Simulation summary

According to PET-MAD-S 1.6 (machine-learned potential), orthorhombic As2 C2 Nb5 Ti1 [Amm2] has a volume of 14.6 Å3/atom. According to DFT (r2SCAN), monoclinic In3 O6 Sn1 Ti2 [C2/m] has a volume of 14.6 Å3/atom. According to r²SCAN+D3(BJ), monoclinic Ba2 S2 Se1 Te1 [Pm] has a volume of 31.8 Å3/atom. According to DFT (r2SCAN), rhombohedral Pd4 Sc2 Y1 Zn1 [R-3m] has a volume of 18.0 Å3/atom. At the HISS level, triclinic Al1 Ga3 La4 O12 [P-1] shows a volume of 11.4 Å3/atom. According to DFT (PBEsol), tetragonal Cs1 I1 O4 [I41/amd] has a volume of 21.8 Å3/atom. Experiment gives Cs1 I1 O4 (Pnma) a volume of 21.20 Å³/atom (diffraction). At the DFT (r2SCAN) level, HfBi3 [Cmcm] shows a volume of 28.1 Å3/atom. According to DFT (r2SCAN), orthorhombic Nb4 Pb1 Ta4 [Imm2] has a volume of 18.8 Å3/atom. At the DFT (r2SCAN) level, MnP-type palladium monogermanide shows a volume of 16.1 Å3/atom. When it is measured, the volume is 15.75 Å³/atom (diffraction). At the DFT (r2SCAN) level, tetragonal Ba1 In1 P1 [P4/nmm] shows a volume of 33.4 Å3/atom. At the hybrid DFT (HSE06) level, monoclinic Al1 In2 Pd1 Pt1 Rh1 Zr3 [Pm] shows a volume of 18.6 Å3/atom. At the DFT (PBEsol) level, MoRh2 [P21/m] shows a volume of 14.0 Å3/atom. At the MACE-MPA-0 (machine-learned potential) level, tetragonal Ca1 Mg1 P1 [I4/mmm] shows a volume of 21.3 Å3/atom. According to DFT (r2SCAN), orthorhombic Ba2 Bi2 Sn1 [Cmc21] has a volume of 40.7 Å3/atom. According to DFT-LDA, hexagonal ordered Si0.5Ge0.5 [P-6m2] has a volume of 20.6 Å3/atom. At the AM05 level, cubic ordered Cs0.75K0.25Au [Im-3m] shows a volume of 35.9 Å3/atom. According to PET-MAD-S 1.6 (machine-learned potential), orthorhombic C1 N5 Ta6 [Amm2] has a volume of 11.6 Å3/atom. At the PET-MAD-S 1.6+D3(BJ) (machine-learned potential) level, 1T-tin disulfide shows a volume of 22.9 Å3/atom. At the SevenNet-0 (machine-learned potential) level, monoclinic B8 Mn1 V5 [C2] shows a volume of 8.4 Å3/atom. According to SevenNet-l3i5 (machine-learned potential), orthorhombic copper(III) oxide [Fdd2] has a volume of 10.4 Å3/atom. At the DFT (PBEsol) level, LaOs2Cu2C [P4/mmm] shows a volume of 15.1 Å3/atom. At the hybrid DFT (HSE06) level, monoclinic Bi1 O3 Sc1 [P21/c] shows a volume of 14.1 Å3/atom. As measured, Bi1 O3 Sc1 (C2) has a volume of 13.73 Å³/atom (diffraction). According to PET-OMat-S (machine-learned potential), FeCo2Al3 [P4/mmm] has a volume of 11.7 Å3/atom. At the Stillinger-Weber (force field) level, monoclinic Cd2 S3 Zn1 [Cm] shows a volume of 23.0 Å3/atom.